First-principles data

Li3In (space group Fm-3m) (at 3 GPa) was studied in PBEsol, where its minimum optical phonon frequency ω_min at the Γ point (imaginary modes negative) equals 233.7 cm-1. HfTiAg4Al2 (space group P-6m2) was studied in PET-OMat-S (machine-learned potential), where its minimum optical phonon frequency ω_min at the Γ point (imaginary modes negative) equals 44.07 cm-1. HgAlSbTe (space group R3m) was studied in PBEsol, where its minimum optical phonon frequency ω_min at the Γ point (imaginary modes negative) equals 27.49 cm-1. HfTiCu4In2 (space group P4/mmm) was studied in HSEsol, where its minimum optical phonon frequency ω_min at the Γ point (imaginary modes negative) equals 66.42 cm-1. Within rev-vdW-DF2, LaCuTe (space group P-6m2) is found to have a minimum optical phonon frequency ω_min at the Γ point (imaginary modes negative) of -98.42 cm-1. Within r²SCAN, Ba3MoO6 (space group C2/m) (+0.75% biaxial strain in the (001) plane) is found to have a minimum optical phonon frequency ω_min at the Γ point (imaginary modes negative) of 60.48 cm-1, an average electronic part of the relative permittivity of 4.460 and a mean long-wavelength refractive index of 2.112. InAl3Sb2As2 (space group P3m1) was studied in PET-MAD-S 1.6 (machine-learned potential), where its minimum optical phonon frequency ω_min at the Γ point (imaginary modes negative) equals 37.37 cm-1, its lattice thermal conductivity (κxx + κyy + κzz)/3 at room temperature equals 14.16 W/(m K), its κL (⊥ c, 300 K) equals 17.56 W/(m K), its c-axis lattice thermal conductivity at room temperature equals 7.356 W/(m K) and its isotropic average of the lattice thermal conductivity tensor at room temperature in the absence of isotopic disorder equals 14.24 W/(m K). V4Nb (space group R-3m) was studied in PBEsol, where its minimum optical phonon frequency ω_min at the Γ point (imaginary modes negative) equals 172.5 cm-1. Measurements on unstrained GeO2 (P42/mnm) find an electronic permittivity of 4.1 (in the basal plane). Measurements on unstrained GeO2 (amorphous) find a refractive index of 1.607 (at 589 nm). Within PBEsol, α-cristobalite germanium(IV) oxide (+3% equibiaxial strain in (110), other strain components zero) is found to have a minimum optical phonon frequency ω_min at the Γ point (imaginary modes negative) of 62.44 cm-1, an average electronic part of the relative permittivity of 2.889 and a mean long-wavelength refractive index of 1.700. KTlSr2Br6 (space group R3) was studied in PET-MAD-S 1.6 (machine-learned potential), where its minimum optical phonon frequency ω_min at the Γ point (imaginary modes negative) equals 36.07 cm-1. Within BLYP, CdSc3N (space group Pm-3m) is found to have a minimum optical phonon frequency ω_min at the Γ point (imaginary modes negative) of 125.4 cm-1. GaAlB2P4 (space group Cm) was studied in PBEsol, where its minimum optical phonon frequency ω_min at the Γ point (imaginary modes negative) equals 95.68 cm-1. Within PET-OMat-S (machine-learned potential), Cu4TiSe4 (space group I-42m) is found to have a minimum optical phonon frequency ω_min at the Γ point (imaginary modes negative) of 59.69 cm-1, a lattice thermal conductivity (κxx + κyy + κzz)/3 at room temperature of 2.095 W/(m K), a κL (⊥ c, 300 K) of 2.230 W/(m K), a c-axis lattice thermal conductivity at room temperature of 1.826 W/(m K) and an isotropic average of the lattice thermal conductivity tensor at room temperature in the absence of isotopic disorder of 2.102 W/(m K). Within rev-vdW-DF2, AlB2N3 (space group Cm) is found to have a minimum optical phonon frequency ω_min at the Γ point (imaginary modes negative) of 153.1 cm-1, a lattice thermal conductivity (κxx + κyy + κzz)/3 at room temperature of 162.7 W/(m K) and an isotropic average of the lattice thermal conductivity tensor at room temperature in the absence of isotopic disorder of 169.7 W/(m K). Within PBEsol, Zn3LaAl8 (space group P3m1) is found to have a minimum optical phonon frequency ω_min at the Γ point (imaginary modes negative) of -85.50 cm-1. CdSiF6 (space group R-3) was studied in r2SCAN+D3(BJ)-ATM, where its minimum optical phonon frequency ω_min at the Γ point (imaginary modes negative) equals 129.6 cm-1, its average electronic part of the relative permittivity equals 2.135, its mean long-wavelength refractive index equals 1.461 and its double refraction (ne − no) equals 0.009. CaZrHf2O7 (space group C2) (+2% equibiaxial strain in (001), other strain components zero) was studied in r²SCAN, where its minimum optical phonon frequency ω_min at the Γ point (imaginary modes negative) equals 68.22 cm-1. SrMgPtGe2 (space group I-4m2) (+2.25% biaxial strain in the (001) plane) was studied in PET-MAD-S 1.6 (machine-learned potential), where its minimum optical phonon frequency ω_min at the Γ point (imaginary modes negative) equals 48.81 cm-1. Rb2LiBi (space group Cmcm) (+2% equibiaxial strain in (001), other strain components zero) was studied in vdW-DF-C09, where its minimum optical phonon frequency ω_min at the Γ point (imaginary modes negative) equals 44.02 cm-1. Mo2Ru3Al2Rh (space group Amm2) was studied in PBEsol, where its minimum optical phonon frequency ω_min at the Γ point (imaginary modes negative) equals 51.42 cm-1, its electron-phonon mass enhancement parameter λ equals 0.529 and its electron mean free path at room temperature equals 4.834 nm. ScSb3Se6 (space group R3m) was studied in PET-OMat-S+D3(BJ) (machine-learned potential), where its minimum optical phonon frequency ω_min at the Γ point (imaginary modes negative) equals 20.20 cm-1. Rb2PbZnF6 (space group Fm-3m) (at 5 GPa) was studied in r²SCAN, where its minimum optical phonon frequency ω_min at the Γ point (imaginary modes negative) equals -75.17 cm-1, its average electronic part of the relative permittivity equals 2.598, its mean long-wavelength refractive index equals 1.612 and its double refraction (ne − no) equals 0.000. SrPb5Se6 (space group C2/m) was studied in HSE06, where its minimum optical phonon frequency ω_min at the Γ point (imaginary modes negative) equals 35.65 cm-1. SnGeTiO6 (space group P312) was studied in MACE-MPA-0+D3(BJ) (machine-learned potential), where its minimum optical phonon frequency ω_min at the Γ point (imaginary modes negative) equals 128.5 cm-1. ordered Sn0.25Si0.375Ge0.375 (space group Pm) (uniaxially strained by -1% along [001]) was studied in r²SCAN, where its minimum optical phonon frequency ω_min at the Γ point (imaginary modes negative) equals 48.94 cm-1. Within HSE06, SrLa2S2F4 (space group I4/mmm) (+1% equibiaxial strain in (001)) is found to have a minimum optical phonon frequency ω_min at the Γ point (imaginary modes negative) of 71.10 cm-1. Within r²SCAN, Pd2Cd3 (space group P-3m1) is found to have a minimum optical phonon frequency ω_min at the Γ point (imaginary modes negative) of 82.26 cm-1. ZnAsI (space group Cmcm) was studied in LDA, where its minimum optical phonon frequency ω_min at the Γ point (imaginary modes negative) equals 30.49 cm-1. Within HSE12, Lu3AuO6 (space group P-1) is found to have a minimum optical phonon frequency ω_min at the Γ point (imaginary modes negative) of 92.42 cm-1. Within MACE-MPA-0 (machine-learned potential), Ti6Al2O (space group Fm-3m) is found to have a minimum optical phonon frequency ω_min at the Γ point (imaginary modes negative) of 127.6 cm-1. NaCaBN2 (space group I-4m2) was studied in PBEsol, where its minimum optical phonon frequency ω_min at the Γ point (imaginary modes negative) equals 132.5 cm-1, its average electronic part of the relative permittivity equals 3.082, its mean long-wavelength refractive index equals 1.755 and its double refraction (ne − no) equals 0.174. Within PBEsol, B2PSb (space group R3m) (uniaxially strained by +1.5% along [0001]) is found to have a minimum optical phonon frequency ω_min at the Γ point (imaginary modes negative) of 81.61 cm-1, a lattice thermal conductivity (κxx + κyy + κzz)/3 at room temperature of 107.9 W/(m K), a κL (⊥ c, 300 K) of 140.9 W/(m K) and an isotropic average of the lattice thermal conductivity tensor at room temperature in the absence of isotopic disorder of 128.9 W/(m K).